DFT results

At the PET-OMat-S (machine-learned potential) level, Hf3TaSi8 [C222] shows a volume of 15.8 Å³/atom.
According to PET-OMat-S (machine-learned potential), Sr₂SbNbO₆ [No. 123] has a volume of 14.7 Å³/atom.
According to revPBE+D3(BJ), AlGa₂BAs₄ [No. 6] (-0.75% uniaxial strain along [100]) has a mean electron mass of 0.20 m_e.
At the PBEsol level, MgZnO2 [Pmc21] shows a volume of 11.9 Å³/atom.
As measured, InN (P63mc) at ambient pressure has a volume of 15.39 Å³/atom (diffraction). At the r2SCAN level, InN (at 4.5 GPa) shows a volume of 15.2 Å³/atom.
According to PBE, a 2D slab of PtSnS₄ (+2% biaxial strain in its plane) has an energy relative to the unstrained cell of 8.809 meV/atom and a mean in-plane stress, positive in tension of 1.828 N/m.
At the PBE level, a 2D slab of Sb₂OTe₂ (-1.5% biaxial strain in its plane) shows an ionization energy of 4.54 eV.
According to PBEsol, RuCoRh [I4mm] (on the lattice of RuCoNi) has a mean distance to the nearest neighbour of 2.463 Å and a mean distance from the Rh site to its 12 nearest neighbours of 2.546 Å.
At the rev-vdW-DF2 level, ordered Ge₀.₅Si₀.₅P [No. 160] shows an energy of formation of -0.04 eV/atom.
At the PBEsol+D3(BJ) level, Si₂GeO₆ [No. 21] shows a volume of 14.4 Å³/atom.
At the PBE+D3(BJ) level, ordered Cd₀.₅Zn₀.₅PS₃ [No. 5] (+2% biaxial strain in the (001) plane) (remark: doubtful) shows a hole mass (harmonic mean over directions) of 0.893 m_e.
As measured, unstrained ZrBaO3 (Pm-3m) has a volume of 14.73 Å³/atom (diffraction). At the PBE level, cubic perovskite ZrBaO₃ (-1% biaxial strain in the (111) plane) shows a volume of 14.9 Å³/atom.
At the RPBE level, CdMg₂Cu₃As₄ [No. 111] shows a volume of 22.1 Å³/atom.
At the r2SCAN level, NaTl-type LiZn [Fd-3m] shows a lowest optical phonon at the zone centre (negative if imaginary) of 141.7 cm⁻¹.
According to PBE, CrDyMg [No. 62] has a lattice constant a of 6.796 Å, a lattice constant b of 4.586 Å and a lattice constant c of 8.956 Å.
According to GW (G0W0 from PBEsol), zinc-blende Si₀.₅Ge₀.₅ (at 1 GPa) has a calculated smallest direct gap of 2.962 eV.